{"formula": "TiCr2Te5S", "sg": "Cm", "xc": "rVV10", "net spin moment [Bohr magnetons per atom]": 0.57}
{"formula": "C1 Ga1 Mn1 Mo1", "sg": "P-3m1", "xc": "r2SCAN", "net spin moment [Bohr magnetons per atom]": 0.60}
{"formula": "Co1 Cr1 Fe1 Ga1", "sg": "F-43m", "xc": "TASK", "net spin moment [Bohr magnetons per atom]": 1.40, "experimental value": "saturation moment per atom 0.5175 μB (cubic quaternary Heusler, LiMgPdSn type, 8 K, magnetisation isotherm)"}
{"formula": "Co6 Ni1 Pd1 Pt1", "sg": "Cm", "xc": "vdW-DF2", "net spin moment [Bohr magnetons per atom]": 1.22}
{"formula": "Co2 Sc1 Ti1(110)", "sg": "P4/mmm", "case": "8.4 Å thick film", "xc": "r2SCAN", "remark": "doubtful", "net spin moment [Bohr magnetons per atom]": 0.20}
{"formula": "Cu2 Mn1 Ni1(100)", "sg": "I4/mmm", "case": "7.0 Å thick film", "xc": "r2SCAN", "net spin moment [Bohr magnetons per atom]": 1.17}
{"formula": "Al2V2O7", "sg": "C2/c", "case": "(001) surface, 9.7 Å film", "xc": "MGGAC", "net spin moment [Bohr magnetons per atom]": 0.18}
{"formula": "Ba1 Fe1 N3(010)", "sg": "C2/m", "case": "6.6 Å thick film", "xc": "r2SCAN", "remark": "doubtful", "net spin moment [Bohr magnetons per atom]": 0.19}